Calculated properties

PBEsol gives Pb₃CGe₂ in Cm a DOS within ~0.4 eV of E_F of 0.256 states/eV per atom.
HSEsol gives InGaPAs in I212121 a computed direct gap E_g,dir of 0.990 eV.
LDA gives Fe₂CoNi in Cmcm (remark: doubtful: it includes the strain energy of another functional's geometry) a formation enthalpy of 0.1 eV/atom.
MACE-MPA-0 (machine-learned potential) predicts that CoCuAl₂ in P4/mmm has a formation enthalpy of -0.4 eV/atom.
LDA predicts that rhombohedral Sb₂Se₃ in R3̄m has a V/N of 26 A^3/atom. In the lab, Sb2Se3 (Pnma) shows a volume of 26.92 Å³/atom (diffraction).
HSE06@PBE gives double perovskite Ba₂YNbO₆ (+2% (111) biaxial strain) a computed bandgap of 4.7 eV. When unstrained Ba2YNbO6 (Fm-3m) is measured, the band gap is 3.8 eV (powder, diffuse reflectance).
PBE predicts that ordered KCl₀.₅Br₀.₅ in P4/mmm (external pressure of 4.5 GPa) has a length of lattice vector a of 4.345 Å, a cell parameter along the c axis of 6.144 Å, a ρ of 2.771 g cm⁻³, a mean nearest-neighbour distance of 3.072 Å, a distance from bromine to the closest atom in its first coordination shell of 3.072 Å and a longest Br–X distance (X = first-shell neighbor) of 3.072 Å.
MACE-MPA-0+D3(BJ) (machine-learned potential) predicts that NaLaTe₂ in R3̄m has a formation enthalpy of -1.4 eV/atom.
PBEsol predicts that LiGaS₂ in Pca2₁ has an average electron effective mass of 0.35 m_0.
LDA gives Mg4SSeTe2 in Amm2 a V/N of 28 A^3/atom.
r2SCAN+rVV10 gives SnPtS4 in C2/m (on the lattice of SnPtSe4) a computed direct gap E_g,dir of 1.205 eV.
PBE predicts that LaYAl2O6 in I-42m has an average electron effective mass of 0.64 m_0.